Within r2SCAN, Nb4AlN5 (C2/m) is found to have an electronic DOS in a window of about ±0.2 eV centered on the Fermi energy of 0.293 states/eV per atom.
Within PBEsol, CaCu5-type LaCo5 is found to have a cell volume per atom of 14 Å³/atom. In the lab, LaCo5 (P6/mmm) shows a volume of 14.96 Å³/atom (diffraction).
Within r2SCAN0, Y2ScInN4 (C2/m) (+2.4% uniaxial strain along [001]) is found to have a computed Eg (direct) of 3.538 eV.
MgZn7O8 (C2/m, No. 12) (+1% (001) biaxial strain) was studied in PBEsol, where its a-axis lattice constant equals 10.10 Å, its cell parameter along the b axis equals 3.049 Å, its c equals 10.36 Å, its ρ equals 6.455 g/cm³, its ⟨dNN⟩ equals 2.110 Å and its minimum first-shell distance around Mg equals 2.104 Å.
Ba3LaAs2 (Immm, No. 71) was studied in PBEsol, where its B0 equals 34 GPa.
Within PBE+D3(BJ), MgZnO2 (P3m1, No. 156) (remark: doubtful: it includes the strain energy of another functional's geometry) is found to have a heat of formation of -2.1 eV atom⁻¹.
Within PET-OMAD-S (machine-learned potential), MoP2 (molybdenum diphosphide) (P63/mmc, No. 194) is found to have a minimum optical phonon frequency ω_min at the Γ point (imaginary modes negative) of 90.58 cm-1.
Within RPBE, CdTe (cadmium telluride) (P63/mmc, No. 194) is found to have a cell volume per atom of 30 Å³/atom. Experimentally, CdTe (F-43m) has a volume of 34.01 Å³/atom (diffraction).
Within r2SCAN, InGaAsSb (R3m) (+1.2% biaxial strain in the (0001) plane) is found to have an electronic DOS in a window of about ±0.2 eV centered on the Fermi energy of 0.081 states/eV per atom.
Within r2SCAN, CoBi2SnO6 (R3) (remark: doubtful: it includes the strain energy of another functional's geometry) is found to have a heat of formation of -1.4 eV atom⁻¹.
Cd3F2Br4 (I4/mmm, No. 139) was studied in PBE, where its computed band gap equals 1.7 eV.
TaNbS3Se (P3m1, No. 156) (+1.6% (0001) biaxial strain) was studied in PBE+D3(BJ), where its electronic DOS in a window of about ±0.2 eV centered on the Fermi energy equals 0.860 states/eV per atom, its strain energy per atom equals 6.723 meV per atom and its mean in-plane stress (negative in compression) equals 3.554 GPa.
Within SevenNet-0 (machine-learned potential), wurtzite beryllia is found to have an elastic tensor component C44 of 125.2 GPa. Measurements on BeO (P63mc) find a C44 of 147.7 GPa (wurtzite, single crystal, 298 K, adiabatic).
SnSi4C5 (P3m1, No. 156) was studied in HSE06@PBE, where its computed Eg (direct) equals 3.389 eV.
GeC3Si6 (Cm, No. 8) (+2% (001) biaxial strain) was studied in PET-OMat-S (machine-learned potential), where its strain energy per atom equals 8.231 meV per atom and its mean in-plane stress (negative in compression) equals 4.518 GPa.
Within GW (G₀W₀@PBE), LiSbSe2 (R-3m) is found to have a computed Eg (direct) of 1.020 eV.
Sn4S7Te (P3m1, No. 156) (biaxially strained by +3% in the (0001) plane, cell otherwise fixed) was studied in r2SCAN+D3(BJ), where its computed band gap equals 0.0 eV.
Within PBE+D3(BJ), KPb2PCl2 (P-6m2, No. 187) is found to have a heat of formation of -1.1 eV atom⁻¹.
BaGaAlTe4 (I222) was studied in MACE-MPA-0 (machine-learned potential), where its cell volume per atom equals 37 Å³/atom.
ZrWO5 (Pmn21, No. 31) was studied in LDA, where its electron effective mass m* equals 0.60 m₀.
Within PET-OMat-S (machine-learned potential), RuNiAl4 (R-3m, No. 166) (remark: without LO-TO splitting) is found to have a highest optical phonon frequency at Γ of 307 cm-1.
GdAuSn (F-43m) was studied in PBEsol, where its cell volume per atom equals 25 Å³/atom.
LiPd2Zn (Fm-3m, No. 225) was studied in PET-OMAD-S (machine-learned potential), where its cell volume per atom equals 13 Å³/atom.
Mn2V4Si3Ge2 (Ibam, No. 72) was studied in PBE, where its maximum spin magnetic moment on a single atom equals 2.020 μ_B.